DFT results

Calculations on strontium selenate [#14] (geometry optimized with r2SCAN) with G0W0 from PBE yield a computed band gap of 6.99 eV. Calculations on Cs2TlAgBr6 (cesium thallium silver bromide) [#225] with r²SCAN0 yield a computed least direct gap of 1.03 eV. In experiments on Cs2TlAgBr6 (Fm-3m), the band gap is 0.95 eV. With rev-vdW-DF2, we obtain for orthorhombic BaI2 [Pnma] a volume of 41.4 Å³/atom. In experiments on BaI2 (Pnma), the volume is 42.18 Å³/atom (diffraction). Calculations on Pb2MnO4 (lead manganese oxide) [#114] with HSE06+D3 (remark: in its own antiferromagnetic order) yield a magnetic moment of 0.00 μB/atom. Calculations on beta-GeS2 [P21/c] with RPBE (remark: it relaxed far from the starting structure) yield a volume of 37.0 Å³/atom. In the lab, it shows a volume of 25.78 Å³/atom (diffraction). Calculations on tantalum nickel sulfide [#63] with HSE06+D3 yield a computed least direct gap of 0.44 eV. In the lab, it shows a band gap of 0.3 eV (single crystal, 15 K, electronic Raman scattering). Calculations on BaCu2GeS4 [P3121] with PBE+D3 yield a computed least direct gap of 1.09 eV. In the lab, it shows a band gap of 2.49 eV (UV-vis diffuse reflectance). Calculations on trirutile cobalt(II) tantalate with revPBE yield a volume of 11.9 Å³/atom. Measurements on it find a volume of 11.43 Å³/atom (diffraction).